Formula  Space group  Case  Method  Remark  Result  expt.
LaBiMn4O12  P-31m, no. 162  -  r²SCAN+U  -  largest site-resolved magnetic moment 2.55 μ_B; saturation magnetic polarisation Js 0.00 T; energetic preference for ferromagnetism over the lowest-lying alternative ordering -7 meV per magnetic atom  -
Y6IrHg5  Immm, no. 71  -  DFT-r2SCAN  -  G 33 GPa; elastic modulus (E) 86 GPa  -
HoGaO3  Pnma  -  DFT-r2SCAN  -  bulk modulus B 206 GPa  -
TiMo3  Immm, no. 71  -  DFT-r2SCAN  -  spin polarization of the current (negative for minority spin) 0.00 %; lowest intraband plasma frequency over all polarization directions 5.16 eV; highest Drude plasma frequency along any direction 6.66 eV; electron mean free path–resistivity product λρ_0 8.8 10⁻¹⁶ Ω m²; resistivity times electron mean free path along the axis where the product is smallest 7.4 10⁻¹⁶ Ω m²; highest ρλ among the transport axes 11.5 10⁻¹⁶ Ω m²  -
V2SiO5  P-1, no. 2  -  DFT-r2SCAN  -  average volume per atom 10.3 Å^3/atom  -
Hg(OH)F  P212121  -  DFT-HSE06  -  average volume per atom 13.5 Å^3/atom  volume 12.59 Å³/atom (diffraction)
Ba2GeTe2Se2(011) surface  P21/m, no. 11  -  r²SCAN+rVV10  -  IP 4.74 eV  -
TlY5Se4  I4/m, no. 87  -  r²SCAN+rVV10  -  average volume per atom 25.0 Å^3/atom  -
alpha-strontium metasilicate  -  gap: HSE06, wavelength: 589, thickness: 500  r²SCAN with independent particles and HSE06's gap, where absorption reaches 1 per μm  by direct transitions alone, 0.69 eV above the indirect gap  photon energy at which the absorption coefficient reaches 1 μm⁻¹ 7.14 eV  -
Co2CrAl  Fm-3m  -  DFT-r2SCAN  -  formation energy per atom -0.20 eV atom⁻¹  -
Na2PdS2  Cmc21, no. 36  -  HSE06+D3  -  highest zone-centre vibrational wavenumber from HSE06, excluding the LO shift 360 cm^-1; dS/dΩ of the strongest Raman line with ω > 50 cm⁻¹ (HSE06) 197.9 10⁻⁹ per cm and steradian; area of the dominant Raman line normalised to that of the whole spectrum, from the HSE06 hybrid functional 12 %; HSE06 Raman efficiency summed over all non-longitudinal modes above 50 cm⁻¹ 1615.9 10⁻⁹ per cm and steradian  -
NdScGe  I4/mmm, no. 139  -  DFT-r2SCAN  4f moments left out  largest site-resolved magnetic moment 0.25 μ_B; saturation magnetic polarisation Js 0.16 T; spin polarization ratio at the Fermi energy (absolute value) 48 %; energetic preference for ferromagnetism over the lowest-lying alternative ordering 15 meV per magnetic atom  -
VCrB2  Amm2  (113) surface, no spin  DFT-r2SCAN  -  surface formation energy 3.71 J/m2  -
silver sulphide (Ag2S)  Cmcm, no. 63  -  r²SCAN+rVV10  -  density 7.09 g/cm^3; formation energy ΔEcp relative to the most competing phases -46 meV atom⁻¹; cohesive energy per atom 3.25 eV atom⁻¹  Ag2S (P21/c): cohesive energy 3.03 eV per atom (heats of formation); Ag2S (α, monoclinic, P21/c): density 7.3 g/cm³
Ga4SnAs2Se  I-42m, no. 121  -  Boltzmann equation in r²SCAN+rVV10  -  relative coherence contribution to the lattice thermal conductivity at 300 K (BTE, r2SCAN) 1.12 %; κL anisotropy (max/min) at 300 K from the r²SCAN phonon BTE 1.36; lowest principal lattice thermal conductivity at 300 K from the phonon Boltzmann equation with r2SCAN force constants 9.73 W/mK; mean relative phonon linewidth at 300 K (dispersion-corrected r2SCAN) 0.8 %; average κL at 300 K (BTE, r2SCAN) 12.10 W/mK  -
Sc4Se3S  Pm-3m  -  DFT-r2SCAN  -  bulk modulus B 92 GPa  -
MgZnSiTe4(110) surface  I-4, no. 82  -  DFT-r2SCAN  -  surface formation energy 0.52 J/m2  -
MnZnGa  P63/mmc, no. 194  -  r²SCAN+rVV10  -  formation energy per atom -0.12 eV atom⁻¹  -
Tc5Si3(101) surface  I4/mcm, no. 140  -  DFT-r2SCAN  -  work function 4.83 eV  -
pyrite-type palladium diarsenide  -  -  r²SCAN with the coupling to phonons  -  electronic specific heat coefficient γ calculated with r2SCAN 1.14 mJ/(mol K²)  -
barium metavanadate (BaV2O6)  C222, no. 21  -  DFT-HSE06  -  calculated band gap Eg 4.34 eV  -
CaF2-type nickel disilicide  -  -  DFT-r2SCAN  -  minimum eigenvalue of the electron-phonon resistivity tensor ρe-ph at 300 K 11.69 μΩ-cm  -
BaSrZr2O6  P4/mmm  -  r²SCANh  -  ε∞ 4.15; lowest zone-center optical phonon frequency -9 cm^-1; ω_max(Γ) with LO–TO splitting 798 cm^-1  -
Sc2GeO2  I4/mmm, no. 139  -  r²SCAN+rVV10  -  average volume per atom 15.7 Å^3/atom  -